Computed values

DyPaO4(213) surface (space group I4_1/amd) by r2SCAN meta-GGA -> surface energy γ 1.20 J m⁻²
Zn2GaSbN4 (space group Pmn2_1) by an optimally tuned hybrid with spin-orbit coupling -> computed band gap 1.82 eV
NaMo2O4F5 (space group C2) by HSE06+D3 -> mean atomic volume 16.9 Å³/atom
Lu3Ag3Sb4 (space group P63mc), no spin by r2SCAN meta-GGA -> computed band gap 0.00 eV
SrHPO4 (space group P212121) by derived from a search for surface states (r2SCAN) -> bulk bandgap retention at the surface with a semilocal functional 91 %
ScNi(211) surface (space group Pm-3m), no spin by r2SCAN meta-GGA -> vacuum work function 3.30 eV
BaYS2 (space group R-3m) by DFT (PBEsol) -> G 42 GPa, Young's modulus of elasticity 106 GPa
SbO(PO4) (space group C2/c), (11-2)-oriented surface by r2SCAN+rVV10 -> surface energy γ 1.29 J m⁻²
Y3BiO6 (space group Ia-3) by HSE06 hybrid DFT -> ΔH_f -3.04 eV atom⁻¹
lithium gallium selenide (space group P3m1) by HSE06 hybrid DFT -> computed band gap 0.99 eV [experiment: LiGaSe2 (Pna21): band gap = 3.66 eV (at 80 K, from the optical absorption edge, on a single crystal)]
CsRbBa2Hf2Ta2O12 (space group P-4m2) by r2SCAN meta-GGA -> magnetic moment per atom 0.00 μB/atom
Sr4CaSi2Sb (space group I4/mcm) by r2SCAN meta-GGA -> crystal density 3.65 g/cc, energy relative to competing phases 1 meV per atom, cohesive energy per atom 3.41 eV atom⁻¹, DOS(E_F) 0.05 per eV per atom
Rb5Ba4Ta4O16 (space group Cmmm) by r2SCAN+rVV10 -> magnetic moment per atom 0.00 μB/atom
K3Si2C12 (space group P-3m1) by r2SCAN meta-GGA -> magnetic moment per atom 0.00 μB/atom
LaPd6Sn (space group Fm-3m) by r2SCAN meta-GGA -> computed band gap 0.00 eV
Be2PoTe (space group Pna2_1) by r2SCAN meta-GGA -> mean atomic volume 23.9 Å³/atom
cubic dicalcium germanide by r2SCAN meta-GGA -> magnetic moment per atom 0.00 μB/atom
Ag3S2O7 (space group P-1) by r2SCAN meta-GGA -> magnetic moment per atom 0.00 μB/atom
Ti7Cd2Al2C4 (space group P-3m1) by r2SCAN+rVV10 -> ΔH_f -0.75 eV atom⁻¹
wurtzite boron phosphide (space group P6_3mc) by r2SCAN+rVV10 -> magnetic moment per atom 0.00 μB/atom
GeSbTe2I (space group R-3m) by r2SCAN meta-GGA -> magnetic moment per atom 0.00 μB/atom
epsilon-ferric oxide by r2SCAN+U -> bulk modulus B_0 185 GPa [experiment: Fe2O3 (epsilon, orthorhombic, Pna21): bulk modulus = 173 GPa (nanostructure, synchrotron powder XRD in diamond anvil cell)]
Hg4CdTe5 (space group P2_1) by r2SCAN+rVV10 -> magnetic moment per atom 0.00 μB/atom
ZnBe3Te4 (space group P-43m) by HSEsol -> mean atomic volume 23.4 Å³/atom
Ta5Nb4Mo3B4C8 (space group Amm2) by r2SCAN meta-GGA -> G 209 GPa, Young's modulus of elasticity 515 GPa
zinc orthovanadate(100) surface (space group P4_332) by r2SCAN meta-GGA (remark: may be polar) -> surface energy γ 1.00 J m⁻²
In3Se4 (space group R-3m) by r2SCAN+rVV10 -> crystal density 5.90 g/cc, energy relative to competing phases 37 meV per atom, cohesive energy per atom 3.31 eV atom⁻¹, DOS(E_F) 0.25 per eV per atom
Ni5Pt3 (space group R-3m) by r2SCAN meta-GGA (remark: the magnetic order is undecided) -> largest local moment 0.97 μB, volume magnetization μ_0M 0.60 T, unsigned degree of spin polarisation at E_F 67 %, magnetic energy difference ΔE = E_other − E_FM (lowest-energy other order) 1 meV per magnetic atom
Sc9Al (space group Amm2) by r2SCAN meta-GGA -> ΔH_f -0.06 eV atom⁻¹
Ta2Ni7Te (space group I4mm) by r2SCAN+rVV10 -> magnetic moment per atom 0.00 μB/atom
La4Mg3MnBi4 (space group P-42m) by r2SCAN+rVV10 -> mean atomic volume 28.8 Å³/atom
Ta7B2C6 (space group P-3m1), H interstitial by revTPSS (remark: in a cell of 45 atoms) -> binding energy for single-H insertion -1.87 eV, effective volume of one added hydrogen atom 2.7 Å3